{"formula": "SrRu2O6", "sg": "P6_3/mcm", "xc": "DFT (r2SCAN)", "remark": "without LO-TO splitting", "highest optical phonon frequency at Γ [cm^-1]": 663, "measured": "SrRu2O6 (layered hexagonal, Ru honeycomb, P-31m): highest zone-centre phonon = 632.5 cm⁻¹ (powder, 300 K, polarized Raman)"}
{"formula": "Y6Ga2Al", "sg": "P-62m", "xc": "DFT (PBEsol)", "remark": "without LO-TO splitting", "highest optical phonon frequency at Γ [cm^-1]": 276}
{"formula": "Y2AuSi2", "sg": "P4/mbm", "xc": "DFT (PBEsol)", "remark": "without LO-TO splitting", "highest optical phonon frequency at Γ [cm^-1]": 381}
{"formula": "Ni2GaP", "sg": "P2_1/c", "xc": "MACE-MPA-0 (machine-learned potential)", "remark": "without LO-TO splitting", "highest optical phonon frequency at Γ [cm^-1]": 367}
{"formula": "SrY3In2", "sg": "Pmc2_1", "xc": "DFT (PBEsol)", "remark": "without LO-TO splitting", "highest optical phonon frequency at Γ [cm^-1]": 177}
{"formula": "WMoS3Te", "sg": "Pm", "xc": "PET-OMat-S+D3(BJ) (machine-learned potential)", "remark": "without LO-TO splitting", "highest optical phonon frequency at Γ [cm^-1]": 433}
{"formula": "BaAuIn2Si", "sg": "I4mm", "xc": "PET-MAD-S 1.6 (machine-learned potential)", "remark": "without LO-TO splitting", "highest optical phonon frequency at Γ [cm^-1]": 287}
{"formula": "TiV4Pt5", "sg": "P4/mmm", "xc": "MACE-MPA-0 (machine-learned potential)", "remark": "without LO-TO splitting", "highest optical phonon frequency at Γ [cm^-1]": 268}
{"formula": "LaPd2Ga", "sg": "R-3m", "xc": "SevenNet-l3i5 (machine-learned potential)", "remark": "without LO-TO splitting", "highest optical phonon frequency at Γ [cm^-1]": 171}
{"formula": "HgZnSe2", "sg": "Cm", "xc": "DFT (PBEsol)", "remark": "without LO-TO splitting", "highest optical phonon frequency at Γ [cm^-1]": 215}
{"formula": "Ti8Ta6Al", "sg": "R-3", "xc": "EAM (force field)", "remark": "without LO-TO splitting", "highest optical phonon frequency at Γ [cm^-1]": 282}
{"formula": "SrRuSn3", "sg": "I4mm", "xc": "PET-OMat-S (machine-learned potential)", "remark": "without LO-TO splitting", "highest optical phonon frequency at Γ [cm^-1]": 220}
{"formula": "LaRh2Zn5", "sg": "Immm", "xc": "PET-MAD-S 1.6 (machine-learned potential)", "remark": "without LO-TO splitting", "highest optical phonon frequency at Γ [cm^-1]": 250}
{"formula": "Ca2Ni2Ge", "sg": "C2/c", "xc": "DFT (PBEsol)", "remark": "without LO-TO splitting", "highest optical phonon frequency at Γ [cm^-1]": 248}
{"formula": "BaLa2Co", "sg": "R3m", "xc": "DFT (r2SCAN)", "remark": "without LO-TO splitting", "highest optical phonon frequency at Γ [cm^-1]": 143}
{"formula": "Sc6Se2S3", "sg": "C2/m", "xc": "PET-MAD-S 1.6 (machine-learned potential)", "remark": "without LO-TO splitting", "highest optical phonon frequency at Γ [cm^-1]": 356}
{"formula": "MgCdHg3S5", "sg": "R3m", "xc": "DFT (PBEsol)", "remark": "without LO-TO splitting", "highest optical phonon frequency at Γ [cm^-1]": 352}
{"formula": "In3Ga2Te3Se2", "sg": "I4/mmm", "xc": "PET-OMat-S (machine-learned potential)", "remark": "without LO-TO splitting", "highest optical phonon frequency at Γ [cm^-1]": 137}
{"formula": "NaZr2AsTe2", "sg": "R-3m", "xc": "DFT (PBEsol)", "remark": "without LO-TO splitting", "highest optical phonon frequency at Γ [cm^-1]": 254}
{"formula": "Ag4SnSb", "sg": "P4/mmm", "xc": "PET-OMAD-S (machine-learned potential)", "remark": "without LO-TO splitting", "highest optical phonon frequency at Γ [cm^-1]": 147}
{"formula": "ZrNb2CrC4", "sg": "R3m", "xc": "PET-OMat-S (machine-learned potential)", "remark": "without LO-TO splitting", "highest optical phonon frequency at Γ [cm^-1]": 636}
{"formula": "Li5CuO4", "sg": "C2/m", "xc": "SevenNet-0 (machine-learned potential)", "remark": "without LO-TO splitting", "highest optical phonon frequency at Γ [cm^-1]": 568}
{"formula": "Zr3Ir2NiZnAl2", "sg": "Amm2", "xc": "DFT (PBEsol)", "remark": "without LO-TO splitting", "highest optical phonon frequency at Γ [cm^-1]": 307}
{"formula": "Sc3IrGa2Al3", "sg": "P-62m", "xc": "PET-OMat-S (machine-learned potential)", "remark": "without LO-TO splitting", "highest optical phonon frequency at Γ [cm^-1]": 359}
{"formula": "Sn2SSe3", "sg": "P2/m", "xc": "PET-OMAD-S+D3(BJ) (machine-learned potential)", "remark": "doubtful: it relaxed to a cell whose proportions differ from the given one's by over 8%; without LO-TO splitting", "highest optical phonon frequency at Γ [cm^-1]": 292}
{"formula": "SrMgPd2", "sg": "R-3m", "xc": "PET-MAD-S 1.6 (machine-learned potential)", "remark": "without LO-TO splitting", "highest optical phonon frequency at Γ [cm^-1]": 286}
{"formula": "Cs2PdAuO4", "sg": "Amm2", "xc": "SevenNet-l3i5 (machine-learned potential)", "remark": "without LO-TO splitting", "highest optical phonon frequency at Γ [cm^-1]": 581}
{"formula": "In6TeS3Se2", "sg": "Cm", "xc": "PET-OMAD-S+D3(BJ) (machine-learned potential)", "remark": "without LO-TO splitting", "highest optical phonon frequency at Γ [cm^-1]": 301}
{"formula": "ScCo2ZnGe2", "sg": "P-3m1", "xc": "MACE-MPA-0 (machine-learned potential)", "remark": "without LO-TO splitting", "highest optical phonon frequency at Γ [cm^-1]": 230}
{"formula": "Sc4Zn3Al", "sg": "R-3m", "xc": "DFT (PBEsol)", "remark": "without LO-TO splitting", "highest optical phonon frequency at Γ [cm^-1]": 298}
{"formula": "La6GaSb2", "sg": "P-62m", "xc": "SevenNet-l3i5 (machine-learned potential)", "remark": "without LO-TO splitting", "highest optical phonon frequency at Γ [cm^-1]": 150}
{"formula": "In2GaTe2Se", "sg": "I4mm", "xc": "DFT (PBEsol)", "remark": "without LO-TO splitting", "highest optical phonon frequency at Γ [cm^-1]": 134}